DFT results

crystal  space group  system  functional  result  measured
beta-Tl  -  -  DFT-PBEsol  bulk modulus 36 GPa  Tl (P63/mmc): bulk modulus = 31 GPa (powder, 295 K, X-ray diffraction in a diamond-anvil cell)
BeZnS2  P-4m2  -2.4% uniaxial strain along [001]  DFT-PBEsol  longitudinal speed of sound in a polycrystal 6.606 km/s; transverse speed of sound in a polycrystal 3.642 km/s; elastic Debye temperature 475.3 K  -
RuAlN2  P-4m2  -  DFT-PBEsol  lowest optical phonon at the zone centre (negative if imaginary) 186.5 cm⁻¹  -
cubic diamond (C)  -  +2% biaxial strain in the (001) plane, other dimensions held  GW (G0W0@PBEsol)  calculated band gap 4.8 eV  unstrained C (diamond, Fd-3m): band gap = 5.5 eV (300 K)
LaScO3  P-6m2  -  PET-OMat-S (machine-learned potential)  lowest optical phonon at the zone centre (negative if imaginary) 88.79 cm⁻¹; mean lattice thermal conductivity at 300 K 7.931 W/(m K); lattice thermal conductivity across the c axis at 300 K 7.291 W/(m K); lattice thermal conductivity along the c axis at 300 K 9.210 W/(m K); mean lattice thermal conductivity at 300 K with a single isotope of each element 7.933 W/(m K)  -
Ru2Cu  P-3m1  on the lattice of Ru2Ir  DFT-PBEsol  density of states within about 0.2 eV of the Fermi level 1.170 states/eV per atom; mean Fermi velocity 3.855 10⁵ m/s  -
CsAu  Pm-3m  -2.4% biaxial strain in the (110) plane  SevenNet-0 (machine-learned potential)  volume 41 Å³/atom  unstrained CsAu (Pm-3m): volume = 38.60 Å³/atom (293 K, diffraction)
epsilon-TiH2  I4/mmm  at 9 GPa  PET-OMAD-S (machine-learned potential)  elastic constant C44 29.69 GPa; Poisson's ratio (Hill average) 0.419; longitudinal speed of sound in a polycrystal 7.105 km/s; transverse speed of sound in a polycrystal 2.647 km/s; elastic Debye temperature 477.6 K  -